First-principles data

Calculations on the (0001) surface of BiZr9Te17 (P3m1) (slab: large) with DFT (r2SCAN) yield a ΔE_N2* (r2SCAN) of -0.02 eV.
Calculations on the (01-111) surface of WB2 (R-3m) (slab: large) with DFT (r2SCAN) yield a ΔE_H2O* (r2SCAN) of -0.89 eV, a ΔE_NH3* (r2SCAN) of -1.50 eV and a H2O adsorption energy minus NH3 adsorption energy with the r2SCAN meta-GGA functional of 0.61 eV.
With r2SCANh, we obtain for OsIrSiP7 (Pc) an atomic volume of 15.6 Å³ per atom.
Calculations on KAu3Ga4 (P4/mmm) with DFT (r2SCAN) yield a B_0 of 60 GPa.
Calculations on triclinic copper tungstate (P-1) with r2SCAN+U+rVV10 yield an atomic volume of 10.9 Å³ per atom. In the lab, it shows a volume of 11.02 Å³/atom (diffraction).
With DFT (r2SCAN), we obtain for the (0001) surface of Ni5Pt6 (R-3m) a work function Φ of 5.19 eV.
Calculations on AuVO4 (P4/n) with DFT (r2SCAN) yield a shear modulus of 19 GPa and a Young's modulus of 42 GPa.
With DFT (r2SCAN), we obtain for LiNiAlBr6 (C2) an atomic volume of 25.7 Å³ per atom.
With hybrid DFT (HSE06), we obtain for RuO2 (ruthenium(IV) oxide) (I4/m) a calculated electronic band gap of 1.02 eV. As measured, RuO2 (rutile, P42/mnm) has a band gap of 0 eV (metallic, no gap).
With DFT (r2SCAN), we obtain for RbHf8N9 (P-3m1) a shear modulus of 128 GPa and a Young's modulus of 319 GPa.
Calculations on LuYO3 (R-3) with a search for surface states (r2SCAN) yield a calculated total in-gap energy width of surface states of 1.10 eV, a calculated extent of occupied surface states into the band gap of 0.33 eV and a calculated energy depth to which empty surface states extend into the bandgap of 0.77 eV.
With DFT (r2SCAN), we obtain for epsilon-cobalt monosilicide (slab: large) (remark: −0.26 eV on another face) a ΔE_H2O* (r2SCAN) of -0.71 eV.
With r2SCAN+U, we obtain for a Ni4V9O27(100) slab (P-1) an anion-site hydrogen adsorption energy ΔE_ads of -2.58 eV.
Calculations on Ta2W4Mo3 (P4/nmm) with DFT (PBEsol) yield a magnetization M of 0.00 μ_B/atom.
Calculations on K3SrCaY3Mn4O16 (P21/m) with DFT (r2SCAN) yield a magnetization M of 0.00 μ_B/atom.
Calculations on Ba15EuSc16O40 (Pm) with DFT (r2SCAN) (remark: the magnetic order is undecided) yield a largest atomic magnetic moment of 6.66 μ_B, a magnetization of 0.07 T and an energy of the lowest non-ferromagnetic order relative to the ferromagnetic state of 0.0 meV per magnetic atom.